Al₂PAs (F4̄3m, #216) | GFN1-xTB (tight binding) | volume per atom 21 Å3/atom
ferroelectric orthorhombic hafnium oxide, -2% (001) biaxial strain | SevenNet-0 (machine-learned potential) | volume per atom 11 Å3/atom [experimental value: unstrained HfO2 (P21/c): volume = 11.53 Å³/atom (diffraction)]
Li5Ni3As4O16 (Pm) | PBE+U | volume per atom 11 Å3/atom
Sn₂S₃Se (P3m1, #156) | MACE-MPA-0+D3(BJ) (machine-learned potential) | volume per atom 23 Å3/atom
wurtzite magnesium telluride (P6₃mc, #186) | PET-OMat-S (machine-learned potential) | volume per atom 35 Å3/atom [experimental value: volume = 33.00 Å³/atom (diffraction)]
Cd₃SSeTe (Cm, #8) | PET-OMAD-S (machine-learned potential) | volume per atom 29 Å3/atom
Hf₂Rh (I4/mcm, #140), +2% (100) biaxial strain | PBEsol | volume per atom 19 Å3/atom
Nb2NPO (P2/m) | PET-OMAD-S (machine-learned potential) | volume per atom 17 Å3/atom
SrAl₂ZrO₆ (P4/mmm, #123), at a pressure of 2 GPa | r2SCAN | volume per atom 10 Å3/atom
A15 V₃Al, non-spin-polarized | PBEsol | volume per atom 13 Å3/atom
YRe₂SiC (Cmcm, #63), [001] axis strained uniaxially by +0.5% | PBEsol | volume per atom 15 Å3/atom
NbWS₃Te (Pm, #6), -1% (001) biaxial strain | PBE+D3(BJ) | volume per atom 19 Å3/atom
InGaAlN₃ (P3m1, #156) | PET-OMat-S (machine-learned potential) | volume per atom 10 Å3/atom
NaYCdN₂ (P4̄m2, #115) | LDA | volume per atom 19 Å3/atom
zirconium monosilicide (Cmmm, #65) | r2SCAN | volume per atom 18 Å3/atom [experimental value: ZrSi (Cmcm): volume = 17.49 Å³/atom (diffraction)]
Fe2Co3PtNi2 (Pmmm) | PET-OMat-S (machine-learned potential) | volume per atom 12 Å3/atom
manganese (Fmmm, #69) | MEAM (force field) (remark: doubtful) | volume per atom 12 Å3/atom [experimental value: Mn (I-43m): volume = 12.21 Å³/atom (298 K, diffraction)]
Ta2Nb4C3 (Cm) | PBEsol | volume per atom 14 Å3/atom
Ru₃O₄ (Fd3̄m, #227) | PBE (remark: doubtful) | volume per atom 12 Å3/atom
Ti₂Fe₄SnC (P4/mmm, #123) | PET-OMat-S (machine-learned potential) | volume per atom 12 Å3/atom
Pt₂ZnSn (F4̄3m, #216), at a pressure of 8 GPa | rev-vdW-DF2 | volume per atom 16 Å3/atom
Fe₄Co₃Pt (Im3̄m, #229) | PET-OMat-S (machine-learned potential) | volume per atom 12 Å3/atom
GeSc₂Se₂Te₂ (I4̄m2, #119), [100] axis strained uniaxially by +2.25% | PBE | volume per atom 27 Å3/atom
TiMoCo2Si2 (Pmn21) | MACE-MPA-0 (machine-learned potential) | volume per atom 13 Å3/atom
PbCdSeTe (P3m1, #156) | PBE | volume per atom 39 Å3/atom
BAl₃As₄ (Amm2, #38) | GFN1-xTB (tight binding) | volume per atom 19 Å3/atom
rock-salt TaC (Fm-3m), +1.5% biaxial strain in the (110) plane | PBEsol | volume per atom 11 Å3/atom [experimental value: unstrained TaC (Fm-3m): volume = 11.04 Å³/atom (diffraction)]
HfZrSi₂O₈ (I4̄m2, #119), [100] axis strained uniaxially by -2.4% | PET-MAD-S 1.6 (machine-learned potential) | volume per atom 11 Å3/atom
AlB₃N₄ (Imm2, #44), at a pressure of 2 GPa | PET-OMAD-S+D3(BJ) (machine-learned potential) | volume per atom 10 Å3/atom
B2 CuPd (Pm3̄m, #221), +1% (001) biaxial strain | SevenNet-0 (machine-learned potential) | volume per atom 14 Å3/atom [experimental value: unstrained CuPd (Pm-3m): volume = 13.34 Å³/atom (diffraction)]
tungsten diphosphide (C2/m, #12), [001] axis strained uniaxially by -2.4% | r2SCAN | volume per atom 15 Å3/atom [experimental value: unstrained WP2 (C2/m): volume = 14.60 Å³/atom (diffraction)]
GeSi3 (R3m), -1% biaxial strain in the (0001) plane | LDA | volume per atom 20 Å3/atom